{"compound": "orthorhombic Ta2GeTe", "space_group": "Imm2, no. 44", "system": "(010) surface, film thickness 7.2 Å", "method": "DFT (LDA)", "work function φ [eV]": 4.57}
{"compound": "rhombohedral GaScIn2O6", "space_group": "R3, no. 146", "system": "point defect Cd_{Ga}, on 1 of 4 sublattice sites", "method": "DFT-PBE", "computed largest energy gap near the Fermi level [eV]": 2.064, "computed gap between the highest occupied and lowest unoccupied levels [eV]": 0.000}
{"compound": "tetragonal HfSiSe", "space_group": "P4/nmm, no. 129", "system": "(100) surface, film thickness 8.9 Å", "method": "DFT-PBEsol", "remark": "doubtful: it includes the strain energy of another functional's geometry", "surface energy [J/m^2]": 1.93}
{"compound": "HfMoSi2C4", "space_group": "P3m1", "system": "Fe substituting for Mo, 1 in 4", "method": "DFT-PBEsol", "remark": "doubtful: it includes the strain energy of another functional's geometry", "ΔE_sub [eV]": -0.01}
{"compound": "trigonal AlGaP2", "space_group": "P3m1, no. 156", "system": "(11-20) surface, film thickness 7.8 Å", "method": "DFT-PBE", "ionisation energy [eV]": 5.70}
{"compound": "cubic RbCs", "space_group": "Pm-3m, no. 221", "system": "(110) surface, film thickness 8.1 Å", "method": "DFT (LDA)", "DOS within ~0.2 eV of EF [states/eV per atom]": 0.890}
{"compound": "rhombohedral FeBr3", "space_group": "R-3, no. 148", "system": "atomically thin sheet, 1-layer slab", "method": "rev-vdW-DF2", "E_vac − E_CBM [eV]": 6.52}
{"compound": "trigonal Pb4C3Ge", "space_group": "P3m1, no. 156", "system": "(11-20) surface, film thickness 9.8 Å", "method": "DFT (r2SCAN)", "E_vac − E_CBM [eV]": 4.21}
{"compound": "LiNbO3-type TaLiO3", "method": "PBE0", "computed largest energy gap near the Fermi level [eV]": 5.950, "computed gap between the highest occupied and lowest unoccupied levels [eV]": 5.950, "experimental value": "band gap 4.7 eV"}
{"compound": "rhombohedral GaInAl2O6", "space_group": "R3, no. 146", "method": "DFT-PBEsol", "average electron effective mass [m0]": 0.31}
{"compound": "O1-NiO2", "space_group": "P-3m1, no. 164", "method": "PBE+D3(BJ)", "lattice parameter a [Å]": 2.814, "unit-cell edge length c [Å]": 4.428}
{"compound": "calcite-type AlBO3", "system": "point defect Si_{Al}, on 1 of 8 sublattice sites", "method": "DFT-PBEsol", "net spin magnetisation per cell [μ_B]": 1, "max. atomic spin moment ms [μ_B]": 0.257}
{"compound": "tetragonal CuYAs2", "space_group": "P4/nmm, no. 129", "system": "point defect Ga_{As} (4-fold site), on 1 of 16 sublattice sites", "method": "PET-MAD-S 1.6 (machine-learned potential)", "ΔE_sub [eV]": 1.56}
{"compound": "trigonal Mo2W2Se7Te", "space_group": "P3m1, no. 156", "system": "neutral point defect V_{Mo} (next to 6 Se), supercell of 36 atoms", "method": "DFT (LDA)", "remark": "doubtful: the moment doesn't fit the electron count, so bands are partly filled on this k-mesh", "net spin magnetisation per cell [μ_B]": 0.599, "max. atomic spin moment ms [μ_B]": 0.070}
{"compound": "monoclinic WTeS", "space_group": "Cm, no. 8", "method": "rev-vdW-DF2", "mean atomic volume [Å³ per atom]": 22.1}
{"compound": "Cu", "space_group": "Fm-3m", "system": "(111) surface, 8.3 Å film", "method": "EAM (force field)", "surface energy [J/m^2]": 1.24, "experimental value": "Cu (Fm-3m): mean surface energy 1.67 J/m² (solid-vapour, used for boundary data at 1065 C)"}
{"compound": "HfMoCN", "space_group": "P3m1", "system": "(11-20) surface, 7.4 Å film", "method": "DFT-PBEsol", "⟨dNN⟩ [Å]": 2.094, "geometric slab thickness excluding atomic radii [Å]": 6.072, "minimum atomic pair distance r_min [Å]": 1.981}
{"compound": "orthorhombic SnPdAuAg", "space_group": "Pmn21, no. 31", "system": "(100) surface, film thickness 9.4 Å", "method": "rSCAN", "work function φ [eV]": 4.75}
{"compound": "orthorhombic WHfO4", "space_group": "Pmmm, no. 47", "system": "(010) surface, film thickness 10.3 Å", "method": "DFT (r2SCAN)", "remark": "doubtful: it includes the strain energy of another functional's geometry", "surface energy [J/m^2]": 1.34}
{"compound": "orthorhombic NiPdGe2", "space_group": "Pmn21, no. 31", "method": "DFT-PBEsol", "computed energy band gap [eV]": 0.00}
{"compound": "tetragonal Cu2BaPAs", "space_group": "I4mm, no. 107", "method": "optB88-vdW", "DOS within ~0.4 eV of EF [states/eV per atom]": 0.455}
{"compound": "monoclinic LiPO2H2", "space_group": "C2/m, no. 12", "system": "atomically thin sheet, 1-layer slab", "method": "SevenNet-l3i5 (machine-learned potential)", "remark": "doubtful: it includes the strain energy of another functional's geometry", "ΔEf [eV per atom]": -1.37}
{"compound": "rhombohedral NbAlCSi", "space_group": "R3m, no. 160", "system": "neutral point defect V_{Si}, supercell of 28 atoms", "method": "DFT (LDA)", "DOS within ~0.4 eV of EF [states/eV per atom]": 0.336}
{"compound": "B31 NiSi", "method": "DFT-PBE", "mean atomic volume [Å³ per atom]": 12.2, "experimental value": "volume 12.15 Å³/atom (diffraction)"}
{"compound": "LiCrO2", "space_group": "C2/m", "system": "neutral O vacancy, 32-atom cell", "method": "DFT-PBE", "avg. 1NN radial relaxation around the defect (+ outward, − inward) [Å]": 0.039, "greatest distance moved by any host atom [Å]": 0.133}
{"compound": "Al2PAs", "space_group": "P-4m2", "system": "(100) surface, 9.9 Å film", "method": "PBE+D3", "E_vac − E_CBM [eV]": 4.59}
{"compound": "monoclinic NbVSe4", "space_group": "P21/c, no. 14", "method": "DFT-PBEsol", "DOS within ~0.4 eV of EF [states/eV per atom]": 0.616, "spin polarization ratio near the Fermi energy [%]": 23.80, "max. atomic spin moment ms [μ_B]": 1.208}
{"compound": "trigonal Sn2S3Se", "space_group": "P3m1, no. 156", "system": "point defect Ga_{Sn} (next to 6 S), biaxial ε∥ = +1% on (0001), doping level 1/8", "method": "PBE+D3(BJ)", "ΔE_sub [eV]": 0.75}
{"compound": "trigonal Zr3CN2", "space_group": "P-3m1, no. 164", "system": "point defect Ta_{Zr} (next to 6 N), on 1 of 12 sublattice sites", "method": "DFT (r2SCAN)", "DOS within ~0.4 eV of EF [states/eV per atom]": 0.283}
{"compound": "monoclinic GeSi5N8", "space_group": "Pm, no. 6", "system": "point defect Se_{N} (site 8 of 8), on 1 of 16 sublattice sites", "method": "DFT-PBEsol", "net spin magnetisation per cell [μ_B]": 0.983, "max. atomic spin moment ms [μ_B]": 0.120}
{"compound": "wurtzite MgTe", "space_group": "P63mc", "system": "(11-20) surface, 9.2 Å film", "method": "PET-OMAD-S+D3(BJ) (machine-learned potential)", "surface energy [J/m^2]": 0.51}
{"compound": "HfTiSi4", "space_group": "Amm2", "system": "(010) surface, 5.4 Å film", "method": "DFT-PBEsol", "work function φ [eV]": 4.55}